First-principles data

VCo2Sn (Fm-3m); GGA-PBEsol; mean density of states in a window of roughly ±0.4 eV centred on EF 0.920 states/eV per atom; largest on-site spin moment 1.033 μB
Mo2 Nb1 S8 W1 (P3m1), neutral W-on-Mo antisite defect (site 2 of 2), simulation box of 36 atoms; GFN1-xTB (tight binding); mean density of states in a window of roughly ±0.4 eV centred on EF 0.237 states/eV per atom
MgZnSe2 (R-3m), neutral Se interstitial, 28-atom cell, from the pure elements; MACE-MPA-0 (machine-learned potential); formation energy E_f 1.9 eV
Mo1 S6 Se2 W3 (Cm), free-standing 2D crystal, layer count 2; HSE (remark: doubtful); IP 6.0 eV
α-GeSe (Pnma), sheet, 3 layers; PBE0@PBE; electron affinity χ 3.1 eV [observed: GeSe (Pnma): electron affinity 4.27 eV (ionisation energy less the band gap)]
Nb6 Pb1 Si1 (Pm3̄); GGA-PBEsol (remark: doubtful: the cell and its end members may not have kept one structure); formation energy referenced to the Pm3̄n phases of Nb₃Si and Nb₃Pb 31.21 meV/atom
ordered Hf₀.₅Ti₀.₅O₂ (100) (P4̄2₁m), 4.8 Å thick film; GGA-PBE; IP 7.8 eV
Re1 Ru1 (112̄0) (R3̄m), 8.1 Å thick film; LDA (VWN) (remark: doubtful: it includes the strain energy of another functional's geometry); specific surface energy 3.4 J/m2
In2Ga4PSb5 (Pm); SevenNet-l3i5 (machine-learned potential); E_form -0.2 eV atom⁻¹
Al3 As5 Ga3 Sb1 (P3m1); HSE03; calculated max. energy gap near EF 0.564 eV; calculated E_gap (HOMO-LUMO) 0.564 eV
Au (110) (Fm3̄m), 13.3 Å thick film; PBE+D3(BJ) (remark: doubtful: it includes the strain energy of another functional's geometry); specific surface energy 1.6 J/m2 [observed: Au (fcc, Fm-3m): mean surface energy 1.4 J/m² (solid surface tension)]
C4 Ge1 Si3 Sn2 (Cm), B substitutional on C (site 3 of 4), 1 out of 12; r²SCAN; a-axis lattice constant 5.931 Å; b-axis length 3.424 Å; length of lattice vector c 14.54 Å; average bond length at the dopant site (4 nearest neighbors) 2.116 Å; relative change in volume per atom 0.946 %
ordered Ba₀.₅Ca₀.₅ (110) (Pm3̄m), 19.6 Å thick film; GGA-PBEsol; average nearest-neighbor distance ⟨dNN⟩ 3.932 Å; film thickness t from the outermost nuclear positions 16.58 Å; minimum nearest-neighbour distance 3.858 Å
Ge1 Mo1 Si3 W1 (Amm2); PET-OMat-S (machine-learned potential); G_VRH 148.1 GPa; aggregate Young's modulus Y (VRH) 354.9 GPa
VMoCo2Si2 (P-4m2); AM05; largest on-site spin moment 0.000 μB
C1 Ge2 Si3 (Imm2), P substitutional on Ge, 10% P-doped; GFN1-xTB (tight binding); mean density of states in a window of roughly ±0.4 eV centred on EF 0.102 states/eV per atom
fcc Cu (110), 7.6 Å thick film; revPBE (remark: doubtful); mean density of states in a window of roughly ±0.2 eV centred on EF 0.374 states/eV per atom
rock salt TaC (Fm3̄m), neutral vacant C site, simulation box of 32 atoms; GGA-PBE; mean density of states in a window of roughly ±0.4 eV centred on EF 0.333 states/eV per atom
Ba1 O6 Sr1 Ti1 Zr1 (Pmmm); GGA-PBEsol; Sr–neighbour distance averaged over the 12 closest atoms 2.849 Å
B2 Lu1 O6 Sc1 (R3̄), Ti substitutional on Lu, 1 out of 4; HSE; calculated E_gap (HOMO-LUMO) 3.094 eV; net μ_spin per cell 1 μB; largest on-site spin moment 0.913 μB
ordered CaSe₀.₅Te₀.₅ (112̄0) (R3̄m), 8.7 Å thick film; DFT-LDA; electron affinity χ 2.6 eV
Pb1 Se1 Sn1 Te1 (R3m); GGA-PBEsol; V/N 30 Å^3/atom
Cu1 Ir1 (112̄0) (P6̄m2), 4.0 Å thick film; WC; calculated band gap 0.0 eV
Cr2 Ge1 Sn1 Te6, free-standing 2D crystal; GGA-PBEsol; largest on-site spin moment 2.909 μB